Calculated properties

Ag4Au2TaNbS8 (P-4m2), -3% biaxial strain in the (001) plane by SevenNet-0+D3(BJ) (machine-learned potential) (remark: without LO-TO splitting) => highest phonon wavenumber at q = 0 (without LO–TO splitting) 361 cm⁻¹
Ba4As2HBr (R-3m), +1.5% biaxial strain in the (0001) plane by HSE06 (remark: without LO-TO splitting) => highest phonon wavenumber at q = 0 (without LO–TO splitting) 579 cm⁻¹
Cu1 La2 Li1 O2 Se2 (P-4m2, No. 115), on the lattice of LiLa2CuO2S2 by PBEsol (remark: without LO-TO splitting) => highest phonon wavenumber at q = 0 (without LO–TO splitting) 478 cm⁻¹
La-Ag-Cu compound La2AgCu (Amm2, No. 38) by PET-OMat-S (machine-learned potential) (remark: without LO-TO splitting) => highest phonon wavenumber at q = 0 (without LO–TO splitting) 126 cm⁻¹
BaPdZnIn (R3m) by PET-OMAD-S (machine-learned potential) (remark: without LO-TO splitting) => highest phonon wavenumber at q = 0 (without LO–TO splitting) 183 cm⁻¹
delta-GaSe by PET-OMat-S+D3(BJ) (machine-learned potential) (remark: without LO-TO splitting) => highest phonon wavenumber at q = 0 (without LO–TO splitting) 300 cm⁻¹; vs measured: GaSe (ε, P-6m2): highest zone-centre phonon 308 cm⁻¹ (298 K, A1' mode, Raman)
Sc-Pt-Pd-In compound ScPtPdIn (F-43m, No. 216), -1.2% biaxial strain in the (111) plane by HSE06 (remark: without LO-TO splitting) => highest phonon wavenumber at q = 0 (without LO–TO splitting) 228 cm⁻¹
scheelite-type ScVO4 (I41/a, No. 88), +1.5% biaxial strain in the (001) plane by PBEsol (remark: without LO-TO splitting) => highest phonon wavenumber at q = 0 (without LO–TO splitting) 808 cm⁻¹; vs measured: unstrained ScVO4 (I41/a): highest zone-centre phonon 826.1 cm⁻¹ (powder, Raman)
Al1 As2 B5 N4 (P3m1, No. 156) by PET-OMat-S (machine-learned potential) (remark: without LO-TO splitting) => highest phonon wavenumber at q = 0 (without LO–TO splitting) 1039 cm⁻¹
CoAlGe (P4/nmm) by PBEsol (remark: without LO-TO splitting) => highest phonon wavenumber at q = 0 (without LO–TO splitting) 361 cm⁻¹
PdCu2Al3 (P4/mmm) by HSE06 (remark: without LO-TO splitting) => highest phonon wavenumber at q = 0 (without LO–TO splitting) 318 cm⁻¹
vanadium silicide (VSi2) (Cmcm, No. 63), on the lattice of TiSi2 by PET-OMAD-S (machine-learned potential) (remark: without LO-TO splitting) => highest phonon wavenumber at q = 0 (without LO–TO splitting) 415 cm⁻¹
sodium lithium titanium sulfide (NaLi3TiS4) (P-43m, No. 215) by PET-MAD-S 1.6 (machine-learned potential) (remark: without LO-TO splitting) => highest phonon wavenumber at q = 0 (without LO–TO splitting) 487 cm⁻¹
lithium strontium iodide (Li2SrI4) (C2/m, No. 12), on the lattice of Li2CaI4 by LC-ωPBE (remark: without LO-TO splitting) => highest phonon wavenumber at q = 0 (without LO–TO splitting) 340 cm⁻¹
3R-CuAlO2, +1.5% biaxial strain in the (10-10) plane, other dimensions held by r2SCAN (remark: without LO-TO splitting) => highest phonon wavenumber at q = 0 (without LO–TO splitting) 740 cm⁻¹; vs measured: unstrained CuAlO2 (delafossite 3R, R-3m): highest zone-centre phonon 773 cm⁻¹ (powder, 300 K, Raman spectroscopy)
Fe-Pt compound Fe4Pt5 (I4/mmm, No. 139) by r2SCAN (remark: without LO-TO splitting) => highest phonon wavenumber at q = 0 (without LO–TO splitting) 219 cm⁻¹
Se4 Te1 Zn5 (I-4m2, No. 119), -2% biaxial strain in the (100) plane by PBEsol (remark: without LO-TO splitting) => highest phonon wavenumber at q = 0 (without LO–TO splitting) 238 cm⁻¹
Ti-Co-Ni-Ga compound TiCoNiGa (I-4m2, No. 119), at 4 GPa by PET-OMat-S (machine-learned potential) (remark: without LO-TO splitting) => highest phonon wavenumber at q = 0 (without LO–TO splitting) 293 cm⁻¹
silver copper indium sulfide (AgCuIn2S4) (I-4, No. 82), at 4 GPa by PET-MAD-S 1.6 (machine-learned potential) (remark: without LO-TO splitting) => highest phonon wavenumber at q = 0 (without LO–TO splitting) 338 cm⁻¹
As1 In3 Te4 Zn1 (P1, No. 1) by HSE06 (remark: without LO-TO splitting) => highest phonon wavenumber at q = 0 (without LO–TO splitting) 218 cm⁻¹
Ta2NbC3 (Immm) by PBEsol (remark: without LO-TO splitting) => highest phonon wavenumber at q = 0 (without LO–TO splitting) 644 cm⁻¹
Nb-W-Mo compound NbW4Mo (C2/m, No. 12) by PBEsol (remark: without LO-TO splitting) => highest phonon wavenumber at q = 0 (without LO–TO splitting) 271 cm⁻¹
barium lanthanum telluride (BaLaTe2) (R-3m, No. 166), +2% biaxial strain in the (0001) plane, other dimensions held by r2SCAN (remark: without LO-TO splitting) => highest phonon wavenumber at q = 0 (without LO–TO splitting) 125 cm⁻¹
As1 B4 P2 Sb1 (P3m1, No. 156) by PET-OMat-S (machine-learned potential) (remark: without LO-TO splitting) => highest phonon wavenumber at q = 0 (without LO–TO splitting) 750 cm⁻¹